Computed values

* TiTaNbIr (F-43m): DFT (PBEsol) elastic constant C44 86.78 GPa, Poisson's ratio (Hill average) 0.316, longitudinal speed of sound in a polycrystal 5.134 km/s, transverse speed of sound in a polycrystal 2.664 km/s, elastic Debye temperature 353.6 K
* BaAuAl2Ge (I4mm): DFT (PBEsol) density of states within about 0.4 eV of the Fermi level 0.328 states/eV per atom
* SrNiRuGe2 (F222): HSE06 hybrid DFT density of states within about 0.4 eV of the Fermi level 0.262 states/eV per atom
* (11-20)-oriented CrMoCN surface (P-3m1), 6.9 Å slab: DFT (PBEsol) surface energy 3.30 J/m2
* (100)-oriented ordered In0.6Ga0.4Te0.6Se0.4 surface (I4/mmm), 8.3 Å slab: DFT-LDA computed band gap 0.00 eV
* (110)-oriented Ir2CoPt surface (P4mm), 7.6 Å slab: vdW-DF2 (remark: doubtful: it includes the strain energy of another functional's geometry) surface energy 1.81 J/m2
* TaSn3S8 (C2/m), 2D sheet, 2-layer: r2SCAN+D3(BJ) work function 5.57 eV
* TaSi2 (P3212), Ir at the Si position, 1 out of 18: HISS density of states within about 0.4 eV of the Fermi level 0.262 states/eV per atom
* Pt4SSe7 (P3m1), Sb substituting for Pt (site 4 of 4), 1 in 12: optB88-vdW density of states within about 0.4 eV of the Fermi level 0.215 states/eV per atom
* (110)-oriented ordered W0.5Mo0.5Ge2 surface (P4/mmm), 11.7 Å slab: r2SCAN+SOC density of states within about 0.2 eV of the Fermi level 0.568 states/eV per atom
* Ba4Cu4Co2O4SeS3 (Amm2): PET-OMat-S (machine-learned potential) (remark: doubtful: it relaxed to a cell whose proportions differ from the given one's by over 8%) bulk modulus 74 GPa
* ordered Sn0.5Ge0.5Se (P3m1), neutral vacancy on the Ge sublattice (site 2 of 3), 36-atom supercell: HSE06 hybrid DFT computed widest gap near the Fermi level 0.484 eV, computed gap between filled and empty levels 0.000 eV
* Zr3S2Se3Te (Cm), 2D sheet, 2-layer: r2SCAN+D3(BJ) electron affinity 5.15 eV
* ordered Co2FeSi0.25Ge0.75 (Pm-3m): MS-PBEl density of states within about 0.4 eV of the Fermi level 0.435 states/eV per atom, largest spin moment on one atom 3.106 μB
* Sr4Mg4GaSiSn2 (Pm): HSE06 hybrid DFT formation energy -0.50 eV/atom
* tetragonal YC2, Ge at the C position, 1 out of 16: HSE06 hybrid DFT substitution energy 2.10 eV
* (100)-oriented BaCuSi surface (P4/nmm), 8.3 Å slab: DFT (PBEsol) (remark: doubtful) density of states within about 0.2 eV of the Fermi level 0.413 states/eV per atom
* (110)-oriented Ba3SrCa2 surface (P4/mmm), 9.9 Å slab: r2SCAN meta-GGA mean distance to the nearest neighbour 4.053 Å
* UPtGe (Imm2): DFT (PBEsol) formation energy -0.56 eV/atom
* K2HgGeSe4 (I-42m), (100) surface, 4.0 Å film: vdW-DF3-opt1 electron affinity 3.63 eV
* (001)-oriented lacunar spinel V4GeSe8 surface, 5.0 Å slab: r2SCAN meta-GGA (remark: doubtful: the result may owe much to the strain of another method's geometry) largest spin moment on one atom 1.494 μB
* Ni: r2SCAN meta-GGA volume 10.5 Å³/atom [measured: volume = 10.94 Å³/atom (293 K, diffraction)]
* LaCoPbGeSi (Imm2): DFT (PBEsol) bulk modulus 92 GPa
* (10-10)-oriented Cd6S2Se3Te surface (P31m), 6.4 Å slab: HSE06 hybrid DFT mean distance to the nearest neighbour 2.543 Å, distance between the film's outermost nuclei 4.733 Å, shortest distance between two atoms 2.452 Å
* Cs3MoO3F3 (R3), W at the Mo position, 1 out of 4: r2SCAN meta-GGA (remark: doubtful: two programs disagree under PBEsol) substitution energy -0.85 eV
* In7N2P3As2 (P1), O substituting for P (site 1 of 3), 1 in 6: HSE06 hybrid DFT computed gap between filled and empty levels 0.000 eV
* PtAg5 (P4/mmm): DFT (PBEsol) formation energy 0.01 eV/atom
* NbW2S4Te2 (P1): rVV10 density of states within about 0.4 eV of the Fermi level 0.460 states/eV per atom
* Zn2SnSiP4 (I-4), In substituting for Si, 1 in 5: r2SCAN meta-GGA lattice constant a 5.535 Å, lattice constant c 10.99 Å, mean distance from the doped site to its 4 nearest neighbours 2.516 Å, change in volume per atom 1.693 %
* Ca5PdAu4 (P4/mmm): PET-OMAD-S (machine-learned potential) shear modulus (Hill average) 23.38 GPa, Young's modulus (Hill average) 61.54 GPa, elastic constant C11 79.62 GPa, elastic constant C12 43.99 GPa, elastic constant C13 43.94 GPa, elastic constant C33 78.94 GPa
* LiH2OCl (Pmma), S at the Cl position, 1 out of 8: DSH (remark: doubtful) computed widest gap near the Fermi level 4.540 eV
* KCaBr3 (R-3), (11-20) surface, 7.6 Å film: HSE12 computed smallest direct gap 5.840 eV